Computed values

Task: estimate the DFT (r2SCAN) result for CsRbMoO$_4$ in P2$_1$/m.
Answer: volume per atom 21.5 Å^3/atom

Q: What does DFT (r2SCAN) give for Na$_5$Os$_3$O$_{12}$ in P31m?
A: The volume per atom is 12.3 Å^3/atom.

Q: What does DFT (r2SCAN) give for V$_2$Co$_{12}$P$_7$ in P$\bar{6}$?
A: The volume per atom is 11.1 Å^3/atom.

Task: estimate the DFT (r2SCAN) result for MgNb3Co8 in P3m1.
Answer: volume per atom 13.0 Å^3/atom

Q: What does r²SCAN+U give for Sr$_2$PbNiO$_5$ in Cmc2$_1$?
A: The volume per atom is 14.3 Å^3/atom.

Q: What does DFT (r2SCAN) give for NaRuO$_4$ in I4$_1$/a?
A: The volume per atom is 13.4 Å^3/atom.

Q: What does r²SCAN+rVV10 give for Sr4NTe2 in I4/mmm?
A: The volume per atom is 30.8 Å^3/atom.

Task: estimate the r²SCAN+U result for K$_2$MgNiF$_6$ in P4/mmm.
Answer: volume per atom 12.8 Å^3/atom

Q: What does r²SCAN+rVV10 give for K$_2$AlBr$_5$ in I4mm?
A: The volume per atom is 33.5 Å^3/atom.

Q: What does r²SCAN+U give for Y2MgVO6 in R-3?
A: The volume per atom is 11.1 Å^3/atom.

Q: What does DFT (r2SCAN) give for Pd$_2$Pt$_3$Cu$_3$ in C2/m?
A: The volume per atom is 13.9 Å^3/atom.

Task: estimate the DFT (r2SCAN) result for MnNi3Cu in C2.
Answer: volume per atom 11.3 Å^3/atom

Task: estimate the DFT (r2SCAN) result for Y$_2$Hf$_4$Al$_3$N$_3$ in C2/c.
Answer: volume per atom 16.7 Å^3/atom

Task: estimate the r²SCAN+rVV10 result for Cm2Cu2I in P-6m2.
Answer: volume per atom 24.9 Å^3/atom

Task: estimate the r²SCAN+rVV10 result for TlCaTaS$_4$ in P2$_1$/m.
Answer: volume per atom 26.9 Å^3/atom

Q: What does DFT (r2SCAN) give for Ca$_2$AgAu$_4$Zn$_3$ in P$\bar{4}$m2?
A: The volume per atom is 20.3 Å^3/atom.

Experiment gives K2Sn2O3 (R-3m) a volume of 21.28 Å³/atom (diffraction).
Task: estimate the DFT (r2SCAN) result for rhombohedral K$_2$Sn$_2$O$_3$ in R$\bar{3}$m.
Answer: volume per atom 21.3 Å^3/atom

As measured, YSnF7 (P21) has a volume of 14.43 Å³/atom (293 K, diffraction).
Q: What does DFT (r2SCAN) give for YSnF$_7$ in P2$_1$?
A: The volume per atom is 14.9 Å^3/atom.

Q: What does DFT (r2SCAN) give for TiCu$_3$Al in Cmcm?
A: The volume per atom is 13.0 Å^3/atom.

Task: estimate the r²SCAN+rVV10 result for rhombohedral rubidium cerium bismuth sulfide Rb₃CeBi₃S₈ in R-3m, #166.
Answer: volume per atom 30.0 Å^3/atom

When Mn2(SO4)(OH)2 (C2/c) is measured, the volume is 10.66 Å³/atom (diffraction).
Task: estimate the r²SCAN+U result for Mn$_2$(SO$_4$)(OH)$_2$ in C2/c.
Answer: volume per atom 10.7 Å^3/atom

Task: estimate the DFT (r2SCAN) result for Ag$_5$MnSe$_5$ in C2/m.
Answer: volume per atom 21.6 Å^3/atom

Task: estimate the r²SCAN+rVV10 result for ZrSe$_2$IBr in P$\bar{1}$.
Answer: volume per atom 29.9 Å^3/atom

Q: What does DFT (r2SCAN) give for Sc$_2$Ir$_2$Ga$_3$ in C2/m?
A: The volume per atom is 17.0 Å^3/atom.

Task: estimate the r²SCAN+rVV10 result for RbMnScTe$_3$ in Cmcm.
Answer: volume per atom 32.1 Å^3/atom

Task: estimate the DFT (r2SCAN) result for Y2PdCu3 in Fmmm.
Answer: volume per atom 18.7 Å^3/atom

Q: What does DFT (r2SCAN) give for Gd$_2$AlGe$_6$ in C2/m?
A: The volume per atom is 20.4 Å^3/atom.

Q: What does DFT (r2SCAN) give for CaLa2Ni4Al2 in C2/m?
A: The volume per atom is 19.6 Å^3/atom.

Q: What does DFT (r2SCAN) give for MgPd$_4$Bi in C2/m?
A: The volume per atom is 16.9 Å^3/atom.

Q: What does r²SCAN+rVV10 give for KTlIn$_2$I$_8$ in I$\bar{4}$m2?
A: The volume per atom is 48.8 Å^3/atom.

Task: estimate the DFT (r2SCAN) result for SrTiIr$_2$Al in I$\bar{4}$m2.
Answer: volume per atom 19.4 Å^3/atom

Q: What does DFT (r2SCAN) give for Ta$_2$V$_4$Ge$_3$N$_3$ in C2/c?
A: The volume per atom is 12.4 Å^3/atom.